DFT results

| crystal | symmetry | system | theory | remark | result | lab value |
|---|---|---|---|---|---|---|
| NiCuSn₂ | P3̄m1 | - | HISS | - | density of states within about 0.4 eV of the Fermi level 0.304 states/eV per atom | - |
| PtGa2S4 | C2/m | - | rVV10 | doubtful: a missing or small moment may come from starting with too little spin, or none | density of states within about 0.4 eV of the Fermi level 0.455 states/eV per atom | - |
| MgLu₃O | R3̄m | constrained to the MgGd₃O lattice | HISS | - | density of states within about 0.4 eV of the Fermi level 0.588 states/eV per atom | - |
| hcp rhenium | - | - | PBEsol | - | density of states within about 0.4 eV of the Fermi level 0.849 states/eV per atom; shear modulus (Hill average) 183.9 GPa; Young's modulus (Hill average) 478.6 GPa; elastic constant C11 654.0 GPa; elastic constant C12 309.3 GPa; elastic constant C13 243.0 GPa | shear modulus 178 GPa (hexagonal), Young's modulus 462 GPa (hcp), C11 616 GPa (hcp), C12 273 GPa (hcp), C13 206 GPa (single crystal, 300 K) |
| Al₂Nb₄MoW₅ | Cm | - | LDA | - | density of states within about 0.4 eV of the Fermi level 0.739 states/eV per atom | - |
| ScHf₃Ti₂ | Amm2 | - | AM05 | - | density of states within about 0.4 eV of the Fermi level 1.054 states/eV per atom | - |
| BaSr3Mg4 | Im-3m | - | HSEsol | - | density of states within about 0.4 eV of the Fermi level 0.790 states/eV per atom; shear modulus (Hill average) 14.28 GPa; Young's modulus (Hill average) 34.54 GPa; highest zone-centre vibration of the computed cell 171.0 cm⁻¹; energy of mixing from BaMg and SrMg in the Pmma structure 8.539 meV/atom; Poisson's ratio (Hill average) 0.210 | - |
| In₅P₂AsNSb | Cm | - | r2SCAN+SOC | - | density of states within about 0.4 eV of the Fermi level 0.057 states/eV per atom | - |
| TiRu₆P₄ | P6̄m2 | - | PBEsol | - | density of states within about 0.4 eV of the Fermi level 0.434 states/eV per atom; shear modulus (Hill average) 92.65 GPa; Young's modulus (Hill average) 249.6 GPa; elastic constant C11 412.8 GPa; elastic constant C12 222.5 GPa; elastic constant C13 198.7 GPa | - |
| SnPt₃Te₈ | C2/m | - | LDA | - | density of states within about 0.4 eV of the Fermi level 0.382 states/eV per atom | - |
| Au₅Ag | P2/m | - | WC | - | density of states within about 0.4 eV of the Fermi level 0.296 states/eV per atom | - |
| PtPdAgIn | Cmm2 | - | PBEsol | - | density of states within about 0.4 eV of the Fermi level 0.298 states/eV per atom; highest zone-centre vibration of the computed cell 191.4 cm⁻¹ | - |
| RuCo₂NiSi₈ | P4/mmm | ε_biax = +2% in the (001) plane | HSE06 | - | density of states within about 0.4 eV of the Fermi level 0.286 states/eV per atom | - |
| BaAu₂GaIn | F222 | - | vdW-DF3-opt1 | - | density of states within about 0.4 eV of the Fermi level 0.554 states/eV per atom | - |
| NbAl₂ | P6/mmm | - | HISS+SOC | - | density of states within about 0.4 eV of the Fermi level 0.535 states/eV per atom | - |
| ZrTiMnPd | P4mm | - | LDA | - | density of states within about 0.4 eV of the Fermi level 0.835 states/eV per atom | - |
| TiNb5N6 | P-62m | - | PBEsol | - | density of states within about 0.4 eV of the Fermi level 0.295 states/eV per atom; shear modulus (Hill average) 199.6 GPa; Young's modulus (Hill average) 498.9 GPa; elastic constant C11 598.8 GPa; elastic constant C12 220.4 GPa; elastic constant C13 172.8 GPa | - |
| Ca₃La₃Rh₃PdPt₂ | C2 | - | BEEF-vdW | - | density of states within about 0.4 eV of the Fermi level 0.396 states/eV per atom; energy of mixing from CaLaRhPt and CaLaRhPd in the Amm2 structure -1.485 meV/atom | - |
| ZrScAu₂ | P4mm | - | PBEsol | - | density of states within about 0.4 eV of the Fermi level 0.916 states/eV per atom; highest zone-centre vibration of the computed cell 238.9 cm⁻¹ | - |
| Nb₅Ge | Cmmm | - | PBEsol | - | density of states within about 0.4 eV of the Fermi level 0.861 states/eV per atom; shear modulus (Hill average) 36.36 GPa; Young's modulus (Hill average) 102.3 GPa; highest zone-centre vibration of the computed cell 251.3 cm⁻¹; Poisson's ratio (Hill average) 0.407; longitudinal speed of sound in a polycrystal 5.148 km/s | - |
| theta-manganese mononitride | I4/mmm | ε_biax = +0.8% in the (001) plane | HSE06 | - | density of states within about 0.4 eV of the Fermi level 0.207 states/eV per atom; highest zone-centre vibration of the computed cell 566.0 cm⁻¹; largest spin moment on one atom 3.745 μB; energy relative to the unstrained cell 1.824 meV/atom; mean in-plane stress, positive in tension 3.773 GPa | unstrained MnN (theta-MnN, tetragonally distorted NaCl type, I4/mmm): ordered moment 3.3 μB (for Mn, 300 K, neutron powder diffraction) |
| Ge2SSe3 | P-1 | - | rVV10 | - | density of states within about 0.4 eV of the Fermi level 0.510 states/eV per atom | - |
| hcp scandium | - | - | HSE06 | - | density of states within about 0.4 eV of the Fermi level 1.403 states/eV per atom | - |
| Nb₂Mo₂SSe₇ | P3m1 | - | HSE06 | - | density of states within about 0.4 eV of the Fermi level 0.319 states/eV per atom | - |